- monoclinic Bi2Pd, (010) surface plane, 8.5 Å thick: DFT (PBE) (remark: doubtful: it includes the strain energy of another functional's geometry) E_surf 0.62 J m-2
- WMoC (I-4m2), V(C)^× center (next to 4 Mo and 2 W), 30-atom simulation cell, with respect to the elemental phases: DFT (PBE) formation enthalpy 0.74 eV
- TaTiRu3Co3 (P4mm): DFT (PBEsol) N(E) within ~0.4 eV of EF 1.201 states/eV per atom
- BeAl2O4 (P2_1/m): r2SCAN meta-GGA hole effective mass (harmonic mean over directions) 2.325 mₑ
- rock-salt HfN (Fm-3m): r2SCAN+SOC (remark: doubtful: it includes the strain energy of another functional's geometry) E_f -1.87 eV atom⁻¹; vs measured: formation enthalpy -369.4 kJ/mol (NaCl type)
- NiSi (Pmmn), (001) surface plane, 4.7 Å thick: DFT (PBE) work function Φ 4.60 eV; vs measured: NiSi (Pnma): work function 4.84 eV
- BSb (F-43m), (110) surface, 5.5 Å film: vdW-DF-cx (remark: doubtful: it includes the strain energy of another functional's geometry) E_surf 1.46 J m-2
- ZrTiO4 (Pmn21): HSE06 hybrid DFT theoretical VBM–CBM gap 4.98 eV; vs measured: ZrTiO4 (alloy, Pbcn): band gap 3.65 eV (diffuse reflectance at room temperature)
- Ti4InAlN2 (P-6m2), neutral Al interstitial, 32-atom cell: DFT (PBE) N(E) within ~0.4 eV of EF 0.515 states/eV per atom
- TiVSi4 (Amm2), (010) surface, 6.9 Å film: DFT (PBEsol) work function Φ 4.55 eV
- HfNbC2, (11-20) surface slab, ~8 Å slab cut parallel to the {110} planes of the cubic parent structure: DFT (PBE) N(E) within ~0.2 eV of EF 0.285 states/eV per atom
- ordered Si0.5Ge0.5 (P3m1): DFT-LDA E_f 0.01 eV atom⁻¹
- GeSi2N4 (P2_1/m), (010) surface plane, 7.4 Å thick: MACE-MPA-0 (machine-learned potential) E_surf 2.29 J m-2
- HgZnSTe (Cm): Stillinger-Weber (force field) atomic volume 25.8 Å^3/atom
- FeSi-type RuSi: SCAN theoretical VBM–CBM gap 0.35 eV; vs measured: band gap 0.31 eV (activated resistivity)
- GaVC2 (P63mc), (11-20) surface, 8.2 Å film: HSE06 hybrid DFT theoretical VBM–CBM gap 1.09 eV
- TiMoNi4 (F-43m), V(Ti)^× center, 24-atom simulation cell, with respect to the elemental phases: SevenNet-l3i5 (machine-learned potential) formation enthalpy 3.39 eV
- Si5C3Ge2 (Cm), V(C)^× center (site 3 of 3), 30-atom supercell: r2SCAN+rVV10 N(E) within ~0.4 eV of EF 0.188 states/eV per atom
- Sn2S3Se (Pm): PBE+D3(BJ) (remark: doubtful) electron band mass 0.35 mₑ
- C (R-3m), atomically thin sheet, 2 layers thick: DFT-LDA (remark: doubtful) work function Φ 4.64 eV; vs measured: C (graphene, P63/mmc): work function 4.6 eV (monolayer)
- t-Te, (0001) surface plane, 6.0 Å thick: PBEsol+D3 (remark: doubtful: it includes the strain energy of another functional's geometry) E_surf 0.48 J m-2
- Janus SnSSe (P3m1), sheet, 1 layer: r2SCAN meta-GGA (remark: doubtful) ionization energy 6.31 eV
- HfZr5N6 (C2/m): LDA (VWN) N(E) within ~0.4 eV of EF 0.318 states/eV per atom
- WMoSe4 (C2/m), V substituting for Mo, 1 in 4: HSE06 hybrid DFT (remark: doubtful) total magnetic moment per cell 0.500 μB, largest local magnetic moment (spin contribution) 0.646 μB